Computed values

SCAN run on KTlPb2Br6 (R3, no. 146) finished: directionally averaged hole effective mass (harmonic mean) = 0.408 m₀
PET-OMAD-S (machine-learned potential) run on GaAlAsSb (P3m1, no. 156), on the lattice of GaAlPSb finished: K_0 = 72 GPa
HSE run on Y2Ag (P-62m) finished: computed band-gap energy = 0.0 eV
MACE-MPA-0 (machine-learned potential) run on SrAg3Al2 (P6/mmm, no. 191) finished: K_0 = 54 GPa
HSE run on PdTe (P63mc) (remark: doubtful: it relaxed to a cell whose proportions differ from the given one's by over 8%) finished: DOS within ~0.2 eV of E_F = 0.624 states/eV per atom, mean Fermi velocity ⟨v_F⟩ = 6.834 10⁵ m/s, energy relative to the P63/mmc phase = 250.4 meV per atom
GGA-PBEsol run on CsRbI2O6 (Pm, no. 6), on the lattice of CsKI2O6 finished: median optical transition energy E_med = 6.923 eV
r²SCAN run on YAsSb (P4/nmm, no. 129) finished: ΔH_f = -0.9 eV atom⁻¹
r²SCAN run on Ru2PtAl3 (Cmmm, no. 65) (remark: doubtful: the average over energy may be far from the value at the Fermi level itself, and can even change the other way) finished: DOS within ~0.2 eV of E_F = 0.227 states/eV per atom
optB88-vdW run on CoNiSe3 (R-3, no. 148) finished: volume per atom = 17 Å3/atom
MACE-MPA-0 (machine-learned potential) run on Hf2Ti2Si3 (C2/m) finished: ΔH_f = -0.6 eV atom⁻¹
r²SCAN run on TaIrNi2 (P4/mmm, no. 123) finished: computed band-gap energy = 0.0 eV
HSE run on LaKSeTe (R3m, no. 160) finished: volume per atom = 36 Å3/atom
GGA-PBEsol run on HfZr2Ag (P4/mmm, no. 123), +2% biaxial strain in the (110) plane, other dimensions held finished: DOS within ~0.2 eV of E_F = 0.834 states/eV per atom, mean Fermi velocity ⟨v_F⟩ = 2.692 10⁵ m/s, ΔE vs. the undeformed cell = 11.31 meV per atom, avg. in-plane stress (+ = tension) = 4.516 GPa
GGA-PBEsol run on GaAl5P6 (P31m, no. 157), -0.5% uniaxial strain along [11-20] finished: volume per atom = 20 Å3/atom
PBE+U run on Fe6OF11 (Amm2, no. 38) finished: largest local spin magnetic moment μ_spin = 4.340 Bohr magnetons
PET-MAD-S 1.6 (machine-learned potential) run on Ga2AlB2N5 (R3m, no. 160) finished: K_0 = 241 GPa
HSE run on Ge3Si2C (P3m1, no. 156) finished: DOS within ~0.4 eV of E_F = 0.058 states/eV per atom
MACE-MPA-0 (machine-learned potential) run on A15 Nb3Au, +3% biaxial strain in the (111) plane finished: ΔE vs. the undeformed cell = 21.34 meV per atom, avg. in-plane stress (+ = tension) = 6.244 GPa
r2SCANh run on Cu2TiSe2Te (Imm2, no. 44), +1.5% biaxial strain in the (001) plane finished: computed band-gap energy = 1.1 eV
GGA-PBEsol run on PbMn2F6 (P-31m, no. 162), spins alternating (11-20) planes finished: largest local spin magnetic moment μ_spin = 4.531 Bohr magnetons, energy difference ΔE with respect to the ferromagnetically initialised state = -4.67 meV per Mn atom
r²SCAN run on Zr2WTi2C5 (R3m), R3m order with 25% unlike pairs finished: volume per atom = 11 Å3/atom
OFR2 run on CsCl-type nickel monoaluminide finished: volume per atom = 12 Å3/atom; vs observed: volume = 11.96 Å³/atom (diffraction)
HSE run on CrTiSiC3 (P3m1), on the lattice of WTiSiC3 finished: magnetization M = 0.3 μB/atom
PET-OMat-S (machine-learned potential) run on MoPt4Ni3 (I4/mmm, no. 139) finished: wavenumber of the lowest-lying optical phonon at the Brillouin zone centre (negative if imaginary) = 78.30 cm⁻¹
r²SCAN run on RbAgSiH6 (P312) finished: wavenumber of the lowest-lying optical phonon at the Brillouin zone centre (negative if imaginary) = -74.16 cm⁻¹
HSE run on Ca3GeO (Imma, no. 74), +2% uniaxial strain along [100], other dimensions held finished: computed band-gap energy = 0.6 eV; vs observed: unstrained Ca3GeO (Imma): band gap = 0.8 eV (powder, diffuse reflectance)
r²SCAN run on LuLiSSe (C2/m, no. 12) finished: volume per atom = 23 Å3/atom
GGA-PBEsol run on ZrTiNi2Si2 (P-4m2, no. 115) finished: wavenumber of the lowest-lying optical phonon at the Brillouin zone centre (negative if imaginary) = 163.5 cm⁻¹
GGA-PBEsol run on CsKPdSi2 (P3m1, no. 156), on the lattice of CsRbPdSi2 (remark: doubtful) finished: directionally averaged hole effective mass (harmonic mean) = 0.521 m₀
r²SCAN run on Ga3Al2P4Sb (R3m), -0.75% biaxial strain in the (11-20) plane finished: (11-20) out-of-plane strain = 0.435 %
HSE06+BSE run on CdSnF6 (R-3, no. 148) finished: binding energy of the first direct exciton = 1.356 eV, n(589 nm) with excitonic effects = 1.572
DFT-LDA run on CdCN2 (P63/mmc) (remark: doubtful: it includes the strain energy of another functional's geometry) finished: ΔH_f = -0.2 eV atom⁻¹